First-principles data

[r2SCAN meta-GGA] cubic perovskite strontium metasilicate, -1.5% biaxial strain in the (001) plane, other dimensions held: m_e* = 0.35 m_0
[WC] orthorhombic Rb2Ag2SnSe4 (C222, orthorhombic): m_e* = 0.20 m_0
[DFT-LDA] HfTiNi2Si2 (R3m): m_e* = 0.74 m_0
[HSE06 hybrid DFT] tetragonal SrPb2SnTe4 (P4/mmm, tetragonal): m_e* = 0.14 m_0
[rVV10] triclinic C6H6N2O2Te (P-1, triclinic), at 1.5 GPa: m_e* = 2.31 m_0
[r2SCAN+D3(BJ)] triclinic C14H4Cl6N4 (P-1, triclinic) (remark: doubtful): m_e* = 4.73 m_0
[MS2] trigonal Mg2SiO4 (dimagnesium silicate) (P-3m1, trigonal), -2.4% biaxial strain in the (0001) plane, other dimensions held: m_e* = 0.41 m_0
[r2SCAN meta-GGA] monoclinic K2PdHg2Cl8 (C2/m, monoclinic), -1.5% biaxial strain in the (100) plane (remark: doubtful): m_e* = 1.68 m_0
[r2SCAN meta-GGA] tetragonal Be8CoIrAl2 (P-4m2, tetragonal) (remark: doubtful): m_e* = 0.37 m_0
[r2SCAN meta-GGA] tetragonal Y2SO6 (I-42m, tetragonal): m_e* = 1.22 m_0
[GLLB-SC] orthorhombic Zn2Cd2SSeTe2 (Amm2, orthorhombic), -2.4% biaxial strain in the (001) plane: m_e* = 0.11 m_0
[GGA-PBEsol] wolframite-type indium orthovanadate (P2/c, monoclinic) (remark: doubtful): m_e* = 2.44 m_0
[r2SCAN meta-GGA] rhombohedral KBiSTe (R3m, rhombohedral): m_e* = 0.20 m_0
[DFT-LDA] cubic MgZrCoIn (F-43m, cubic), on the lattice of MgZrIrIn: m_e* = 1.26 m_0
[GGA-PBEsol] tetragonal MgCd3Te4 (I-42m, tetragonal): m_e* = 0.09 m_0
[r2SCAN meta-GGA] orthorhombic Sr2BiPO6 (Cmc2_1, orthorhombic), on the lattice of Ca2BiPO6: m_e* = 0.94 m_0
[r2SCAN meta-GGA] P3Cl14Br (I4/m), -1% uniaxial strain along [110]: m_e* = 0.86 m_0
[r2SCAN meta-GGA] trigonal InGaP2 (P3m1, trigonal), -1.5% biaxial strain in the (0001) plane: m_e* = 0.18 m_0; vs experimental value: InGaP2 (alloy, F-43m): electron mass 0.092 m_e (film, optically detected cyclotron resonance)
[HSE06+D3(BJ)] rhombohedral C3H12InN (R3m, rhombohedral): m_e* = 1.36 m_0
[DFT-LDA] trigonal Ca2ZnO3 (P-3m1, trigonal): m_e* = 0.38 m_0
[rVV10] thiourea (CH4N2S) phase VI (Pnma), at 6 GPa: m_e* = 1.69 m_0
[rVV10] C7H4BrNS (P21), at 4.5 GPa: m_e* = 1.35 m_0
[r2SCAN meta-GGA] Sr3Ca5Ni2S12 (R32): m_e* = 0.55 m_0
[HSE06 hybrid DFT] NpI3 (P63/m) (remark: not the ground state): m_e* = 0.74 m_0
[SCC-DFTB+LJ (tight binding)] triclinic C22H24S4 (P-1, triclinic): m_e* = 4.11 m_0
[TPSS] alpha-mercury(II) sulfide, at 2 GPa: m_e* = 0.64 m_0; vs experimental value: HgS (sphalerite, F-43m) at ambient pressure: electron mass 0.045 m_e
[r2SCAN+D3(BJ)] CH3N3O2Se (P-1) (remark: doubtful): m_e* = 3.51 m_0
[revTPSS] orthorhombic AlBN2 (Pmm2, orthorhombic), at 2 GPa: m_e* = 0.46 m_0
[HSE06 hybrid DFT] rhombohedral RbIBr2 (rubidium dibromoiodate) (R-3m, rhombohedral), +2.4% uniaxial strain along [0001]: m_e* = 0.70 m_0
[GLLB-SC] high tridymite (silicon(IV) oxide): m_e* = 0.62 m_0; vs experimental value: SiO2 (amorphous): electron mass 0.5 m_e (film, tunnelling effective mass, thermally grown thin oxide, Fowler-Nordheim tunnelling)
[LAK] orthorhombic Zn2Cd2S2SeTe (Ama2, orthorhombic): m_e* = 0.16 m_0
[GGA-PBEsol] monoclinic Mg2HfZrN4 (P2/m, monoclinic), -2% biaxial strain in the (001) plane (remark: doubtful): m_e* = 0.32 m_0